With LDA, we obtain for the (010) Al₄TaTi surface (Amm2) (3.9 Å film) a density of states within about 0.2 eV of the Fermi level of 0.736 states/eV per atom.
Calculations on FeRbCl₃ (P6₃/mmc) with GGA-PBEsol yield a density of states within about 0.2 eV of the Fermi level of 0.975 states/eV per atom, a spin polarisation near the Fermi level of -100 % and a largest spin moment on one atom of 3.416 μB. In experiments on it, the ordered moment is 2 μB (for Fe, 1.6 K, neutron powder diffraction).